DFT results

CeYIr₆B₄ (P6/mmm)
functional: MACE-MPA-0 (machine-learned potential)
remark: without LO-TO splitting
top zone-centre optical mode: 740 cm-1

ordered Cs₀.₅K₀.₅Br (P-3m1)
functional: r²SCAN
average electron effective mass: 0.40 m₀

Zn7S5Se2 (R3m)
functional: GGA-PBE
average electron effective mass: 0.14 m₀

ordered Zr₀.₂₅Ti₀.₇₅O₂ (C2/m), -2% (001) biaxial strain
functional: rigid-ion Morse (force field)
E(ε) − E(0): 10.95 meV/atom
mean biaxial stress (tension positive): -8.112 GPa

WMoS2Se2 (R3m)
functional: DFT-LDA
calculated energy band gap: 0.5 eV
experiment: WMoS2Se2 (alloy, P63/mmc): optical gap 1.74 eV (nanostructure, UV-Vis absorbance)

ordered PbS₀.₅Se₀.₅ (P4/mmm)
functional: r²SCAN+rVV10
remark: doubtful: it includes the strain energy of another functional's geometry
E_form: -0.7 eV/atom

chalcostibite CuSbS2 (Pnma), -0.8% biaxial strain in the (001) plane
functional: GGA-PBE
average electron effective mass: 0.67 m₀

CsLuF₄ (R-3m), with the lattice vectors of RbLuF₄
functional: GGA-PBEsol
mean Cs-site bond distance (CN = 6): 2.749 Å

Pb₆O (P-31c)
functional: MACE-MPA-0 (machine-learned potential)
remark: without LO-TO splitting
top zone-centre optical mode: 76 cm-1

Hf₃Ti₃N₄O₆ (Cm), (001) biaxial strain, ε_∥ = +2.4%, ε_⊥ = 0
functional: GGA-PBEsol
average electron effective mass: 1.19 m₀

InAl₂As₂Sb (P3m1)
functional: GGA-PBEsol
second-order elastic constant C44: 25.30 GPa
Poisson's ratio (Voigt–Reuss–Hill average): 0.288
hardness (Vickers, empirical estimate): 4.277 GPa
isotropic aggregate V_P: 4.546 km s⁻¹
transverse sound velocity v_t of the polycrystalline aggregate: 2.481 km s⁻¹
Θ_D (elastic): 276.4 K

Pb2BrI3 (P3m1)
functional: BLYP+D3
atomic volume: 43 Å³/atom

Ba₂TiSnO₆ (P4/mmm), (001) biaxial strain, ε_∥ = +1%, ε_⊥ = 0
functional: GGA-PBE
calculated lowest direct bandgap: 1.741 eV

Mg₃Al₂N₄ (C2/c), -1.5% (010) biaxial strain
functional: PBE+D3
calculated energy band gap: 3.0 eV

Sn₂Ge₂SeTe₃ (Cm), -3% uniaxial strain parallel to [001]
functional: GGA-PBE
E(ε) − E(0): 2.694 meV/atom
axial stress under uniaxial loading (tensile positive): -0.872 GPa

MgCoGaO₄ (Imma)
functional: PBE+U
atomic volume: 10 Å³/atom